Calculated properties

Experiment gives unstrained AlAsO4 (P3121) a volume of 13.63 Å³/atom (293 K, diffraction). PBEsol predicts that AlAsO4 (I-4) (+1.6% biaxial strain in the (001) plane) has a cell volume per atom of 17 Å3/atom. MACE-MPA-0 (machine-learned potential) gives TaFe2 (P63/mmc) a cell volume per atom of 13 Å3/atom. revTPSS gives CoMo (Pm-3m) a cell volume per atom of 13 Å3/atom. PBEsol gives AgCuIn4 (I422) (+3% uniaxial strain along [001]) a cell volume per atom of 21 Å3/atom. PBE predicts that IrRhCu6 (P-6m2) (at 4 GPa) has a cell volume per atom of 12 Å3/atom. r2SCAN gives LaPt (Cmcm) a cell volume per atom of 25 Å3/atom. rigid-ion Morse (force field) gives SnSi2O6 (C2) (at 8 GPa) a cell volume per atom of 11 Å3/atom. MACE-MPA-0 (machine-learned potential) gives Li4CuCoO4 (P2/m) a cell volume per atom of 10 Å3/atom. r2SCAN+D3(BJ) predicts that ordered W0.5Mo0.5Te2 (P21/m) (-3.6% uniaxial strain along [010]) has a cell volume per atom of 26 Å3/atom. SevenNet-l3i5 (machine-learned potential) gives Bi2PbSnO6 (R-3) a cell volume per atom of 17 Å3/atom. r2SCAN predicts that Ir5Sn7 (I4mm) has a cell volume per atom of 20 Å3/atom. PBE+D3 predicts that BiSb7Te12 (R3m) (+2% biaxial strain in the (0001) plane) has a cell volume per atom of 34 Å3/atom. PBEsol gives ScCu3In2O6 (C2/m) (-0.8% biaxial strain in the (001) plane) a cell volume per atom of 13 Å3/atom. As measured, unstrained Se (P3121) has a volume of 27.26 Å³/atom (diffraction). PBE+D3(BJ) gives Se (P3121) (+1% uniaxial strain along [0001]) a cell volume per atom of 24 Å3/atom. As measured, ZrGeO4 (I41/a) has a volume of 10.41 Å³/atom (diffraction). PBEsol gives ZrGeO4 (I-4m2) a cell volume per atom of 12 Å3/atom. MACE-MPA-0 (machine-learned potential) predicts that Zn5S4Se (R3m) has a cell volume per atom of 21 Å3/atom. PBEsol predicts that Ti4AlSi3 (Pm) (-0.8% biaxial strain in the (010) plane) has a cell volume per atom of 15 Å3/atom. PET-OMat-S (machine-learned potential) gives HfRu2N3 (P-3m1) a cell volume per atom of 10 Å3/atom. Measurements on TaC (Fm-3m) at ambient pressure find a volume of 11.04 Å³/atom (diffraction). PBE predicts that cubic TaC (at 5 GPa) has a cell volume per atom of 11 Å3/atom. PBEsol predicts that ordered Hf0.5Ti0.5CO4 (I-4m2) (at 1.5 GPa) has a cell volume per atom of 9 Å3/atom. When unstrained TiO2 (P42/mnm) is measured, the volume is 10.38 Å³/atom (diffraction). MACE-MPA-0 (machine-learned potential) gives TiO2-II (-0.5% uniaxial strain along [001]) a cell volume per atom of 11 Å3/atom. Experiment gives unstrained Cu2O (Pn-3m) a volume of 12.97 Å³/atom (diffraction). PBEsol predicts that Cu2O (Pn-3m) (+2.4% biaxial strain in the (001) plane) has a cell volume per atom of 13 Å3/atom. PBEsol gives Ca2OsH6 (Fm-3m) (-1% biaxial strain in the (110) plane) a cell volume per atom of 10 Å3/atom. GFN1-xTB (tight binding) predicts that ordered Ga0.5Al0.5As (P3m1) has a cell volume per atom of 23 Å3/atom. LDA predicts that Pt2CuAl (P4/mmm) has a cell volume per atom of 13 Å3/atom. PBEsol gives Pb3Ge5 (C222) a cell volume per atom of 23 Å3/atom. As measured, ZnGeP2 (I-42d) has a volume of 20.05 Å³/atom (diffraction). PBE predicts that chalcopyrite-type ZnGeP2 has a cell volume per atom of 21 Å3/atom. PBE gives Ta2NbC3 (P-3m1) a cell volume per atom of 11 Å3/atom. r2SCAN predicts that ordered Si0.5Ge0.5 (P-6m2) (+0.8% biaxial strain in the (0001) plane) has a cell volume per atom of 22 Å3/atom. MACE-MPA-0 (machine-learned potential) predicts that Ba2Sn (Pnma) (+3% uniaxial strain along [001]) has a cell volume per atom of 44 Å3/atom. PBEsol predicts that MgZn2O3 (Imm2) (+1.2% uniaxial strain along [001]) has a cell volume per atom of 12 Å3/atom. Measurements on W (Im-3m) find a volume of 15.85 Å³/atom (298 K, diffraction). GFN1-xTB (tight binding) predicts that W (Fm-3m) has a cell volume per atom of 17 Å3/atom.